crystal, symmetry, case, functional, remark, result, measured
Ruddlesden-Popper Ba2SnO4, I4/mmm, +0.5% uniaxial strain along [001], GW (G0W0 from HSE06), -, theoretical lowest direct band-gap energy E_dir 5.426 eV, -
VW2TaP4, P-6m2, -, PBEsol+SOC, doubtful: it includes the strain energy of another functional's geometry, enthalpy of formation -0.73 eV per atom, -
KRb2CsF4, Imm2, -, r²SCAN+D3(BJ), -, electron effective mass 0.58 mₑ, -
RhNi7, Fm-3m, -, HSE, -, theoretical bandgap 0.00 eV, -
MgAuAgIn, F-43m, -, HSE, -, softest optical mode frequency at q = 0 (negative if unstable) 72.34 1/cm, -
HfCuAgSe3, Cmcm, -, r²SCAN, -, enthalpy of formation -0.80 eV per atom, -
Cd8S5Te3, P3m1, -, PET-MAD-S 1.6 (machine-learned potential), -, mean atomic volume 28.7 Å³/atom, -
Al5NP4, R3m, -, PET-OMAD-S+D3(BJ) (machine-learned potential), without LO-TO splitting, maximum zone-center phonon frequency (no LO-TO splitting) 700 1/cm, -
In6P4SbAs, Cm, ε_biax = +3% in the (010) plane, GGA-PBEsol, -, mean atomic volume 28.4 Å³/atom, -
TiGeO4, I-4m2, -, HSE06+BSE, -, ground-state direct-exciton binding energy 0.566 eV; E_opt (first bright exciton) 3.753 eV; real part of the complex refractive index at 589 nm with excitonic effects 2.292, -
ZnSrBa2, P4mm, -, PET-OMAD-S (machine-learned potential), -, enthalpy of formation -0.06 eV per atom, -
Zn2In, I4/mmm, -, GGA-PBEsol, without LO-TO splitting, maximum zone-center phonon frequency (no LO-TO splitting) 142 1/cm, -
AlPd, Pmmn, -, LDA, -, theoretical bandgap 0.00 eV, -
Ni2CuAl3, Cmmm, -, r²SCAN+rVV10, -, mean atomic volume 12.0 Å³/atom, -
Ga2AlN3, I-4m2, at 7.5 GPa, mBJ, -, theoretical lowest direct band-gap energy E_dir 3.761 eV, "Ga2AlN3 (alloy, P63mc): band gap = 4.09 eV (film, photoluminescence peak)"
ZnAgCuSiSTe3, P1, ε_biax = +0.8% in the (001) plane, HSE, -, softest optical mode frequency at q = 0 (negative if unstable) 47.71 1/cm, -